Computed values

According to AM05, orthorhombic HgZn4Se4Te (100) (Imm2) (8.4 Å thick layer) has a valence band maximum below the vacuum level of 5.45 eV.

At the rSCAN level, zinc-blende gallium(III) phosphide (110) (3.8 Å thick layer) shows a valence band maximum below the vacuum level of 5.95 eV. In experiments on the (110) surface of GaP (F-43m), the ionisation energy is 6.01 eV ((110) face).

At the LDA level, the (100) surface of ZrTiO4 (Pmma) (9.7 Å film) shows a valence band maximum below the vacuum level of 6.76 eV.

At the revPBE+D3(BJ) level, a sheet of Bi4SeS5 (Pm) (3 layers) (remark: doubtful) shows a valence band maximum below the vacuum level of 5.44 eV.

According to LDA, a sheet of BiSbI6 (P312) (3 layers) has a valence band maximum below the vacuum level of 6.32 eV.

According to PW91, alpha-aluminum oxide (0001) (6.6 Å thick layer) has a valence band maximum below the vacuum level of 6.91 eV.

According to HSE06@PBE, a sheet of monoclinic Mo2S3Se (Cm) (number of layers: 4) (remark: doubtful) has a valence band maximum below the vacuum level of 5.86 eV.

According to LDA, the (010) surface of SrSnS3 (Pnma) (3.9 Å film) has a valence band maximum below the vacuum level of 6.69 eV.